DFT results

BMoTa in Cmcm was studied in r2SCAN meta-GGA, where its shear modulus G equals 178 GPa and its Young's modulus E equals 442 GPa. Within r2SCAN+U, Ba2ZnWO6 in Fm-3m is found to have an average volume per atom of 13.4 Å3/atom. As measured, Ba2ZnWO6 (Fm-3m) has a volume of 13.37 Å³/atom (diffraction). Within r2SCAN+rVV10, potassium metathioborate (KBS2) in R-3c is found to have an average volume per atom of 24.0 Å3/atom. When KBS2 (R-3c) is measured, the volume is 24.41 Å³/atom (diffraction). Within r2SCAN meta-GGA, Ho4Se3Te in P6_3/mmc is found to have an average volume per atom of 24.5 Å3/atom. Within HSE06 hybrid DFT, O9ScTa3 in C2/c is found to have a calculated electronic band gap of 5.70 eV. The (20-21) surface of GdInMg in P-62m was studied in r2SCAN+rVV10, where its surface energy per unit area equals 1.22 J/m². The (100) surface of Nd2CuTe4 in P21 was studied in r2SCAN meta-GGA, where its surface energy per unit area equals 0.35 J/m². Ag2BaSb2 in P4/nmm was studied in r2SCAN+rVV10, where its ρ equals 7.39 g/cm3, its E_compound − E_competing phases equals 6 meV atom⁻¹, its E_coh equals 3.41 eV atom⁻¹ and its density of states at the Fermi level equals 0.33 per eV per atom. Within HSE06, as a correction to r2SCAN+rVV10, the (010) surface of In2Li2Se6Si in Cc (atoms: as cut, against: water) is found to have an ionisation potential at the HSE06 level of 6.30 eV and an electron affinity χ calculated with HSE06 of 3.86 eV. Within r2SCAN+rVV10, carbon disulphide (CS2) in Cmce is found to have a K0 of 7 GPa. Within r2SCAN+DMFT at 600 K with a fixed double counting, MnNi4 in I4/m (double counting: fixed, kelvin: 600) is found to have a proportion of states on the magnetic ions at the poorer edge of the DMFT band gap, defined as 0 if the gap is absent or set by a broad band of 0.00 %. Au15Pt in P-6m2 was studied in r2SCAN meta-GGA, where its heat of formation equals 0.01 eV atom⁻¹. Within r2SCAN meta-GGA, N2TaTi in P4/mmm (face: (1 0 3)) is found to have a contribution of {103} to the surface area of the equilibrium crystal shape (ECS) of 0.0 %. K5O4Sc in Pmmn was studied in r2SCAN meta-GGA, where its K0 equals 39 GPa. Within an optimally tuned hybrid, aragonite-type praseodymium borate (remark: 4f levels left out) is found to have a calculated electronic band gap of 7.62 eV. F24In7NaSi4 in P-43m was studied in PBE0, where its heat of formation equals -2.71 eV atom⁻¹. Within r2SCAN+U+rVV10, without spin-orbit coupling, averaged at 300 K, over all directions, gadolinium chromite (GdCrO3) in Pnma is found to have an avg. mh* of 3.98 mₑ. The (100) surface of Bi4Pb5 in P2_1/m was studied in r2SCAN+rVV10, where its surface energy per unit area equals 0.44 J/m². Within the study of a defect (r2SCAN, against HSE06's band edges, with one trapped carrier's self-interaction removed), K in an interstitial position (K_i) in orthorhombic yttrium tungstate is found to have a defect formation energy for a midgap Fermi level, minimized over the allowed atomic chemical potentials of 0.51 eV and an E_f(K_i) at EF = E_VBM + Eg/2 with μ_K at its elemental value of -2.77 eV. Within r2SCAN meta-GGA, the (010) surface of LaMoO4 in C2/c is found to have a ΔE_ads of H2O of -0.94 eV. Mg3Te4Zn in I-42m was studied in r2SCAN+rVV10, where its net magnetization equals 0.00 Bohr magnetons per atom. The (110) surface of Ag26CrF27 in Fm-3m was studied in r2SCAN meta-GGA (remark: perhaps lowered by a distortion), where its surface energy per unit area equals 0.45 J/m². BiCaLi in Pnma was studied in HSE06 hybrid DFT, where its calculated smallest direct gap equals 1.04 eV. The (041) surface of Ag5AlAu2 in Pbam was studied in r2SCAN meta-GGA, where its surface energy per unit area equals 0.93 J/m².